First-principles data

crystal & space group & system & experimental value & theory & remark & result \\
\hline
tetragonal YCuOSe & P4/nmm & (101)-oriented surface, top layer Se, then CuO, from the bulk band edges & - & r²SCAN & - & ionization energy 5.0 eV \\
tetragonal Ca₃MgTe₄ & P4/mmm & (111)-oriented surface, top layer a half layer of MgTe, then CaTe & - & r2SCAN+rVV10 & - & outer atoms move out from slab middle (Mg) -0.56 Å; outer atoms move out from slab middle (Te) -0.13 Å \\
tetragonal HgBeSe₂ & I-42d & (101)-oriented surface, top layer a half layer of Se, then Hg, from the bulk band edges & - & HSE & - & ionization energy 6.4 eV \\
diamond-cubic Ge & - & W interstitial, growth conditions giving the lowest defect formation energy & - & r2SCAN with HSE06 band edges & - & formation energy with Fermi level in mid gap 5.19 eV \\
rhombohedral PbSnTe₂ & R3m & (01-18)-oriented surface, top layer Pb, then Te, from the bulk band edges & - & r2SCAN+rVV10 & - & electron affinity 3.7 eV \\
tetragonal AgMg₂InSe₄ & I-42m & - & - & r2SCAN+rVV10 & - & nearest neighbours (Mg–Se) 2.57 Å; nearest neighbours (In–Se) 2.59 Å; nearest neighbours (Ag–Se) 2.65 Å \\
Si-I & - & (100)-oriented surface, top layer Si, then Si, from the bulk band edges & electron affinity = 3.83 eV ((100) face, angle-resolved UPS) & r²SCAN & - & electron affinity 4.4 eV \\
C5H3CdN5O2 & P21/c & - & - & r2SCAN+rVV10 & - & exfoliation energy 16.4 meV/Å²; exfoliation energy 17 meV/atom; layer ionisation energy 5.96 eV; layer electron affinity 3.46 eV; layer thickness between outermost nuclei 12.49 Å \\
bixbyite In₂O₃ & - & defect pair of a Hf dopant on an In site and a vacancy on the In sublattice & - & r²SCAN & the host may rearrange around Hf_In–v_In(+1) & metastable transition level above valence band (+1/0) 1.06 eV \\
HfZrN & P3m1 & (10-11) surface, ending in Hf over N & - & r²SCAN & - & work function 3.7 eV \\
wurtzite GaN & - & Sr dopant on a Ga site & - & HSE & - & transition level above valence band (+1/0) 0.11 eV; transition level below conduction band (+1/0) 3.08 eV; transition level above valence band (0/-1) 0.96 eV; transition level below conduction band (0/-1) 2.24 eV \\
Si₀.₉₃₃Ir₀.₀₆₇C & F-43m & random alloy & - & r²SCAN & - & mixing energy 83.9 meV/atom; interaction parameter 2.696 eV per shared site; density 4.03 g/cm³; volume above Vegard's law 0.6 % \\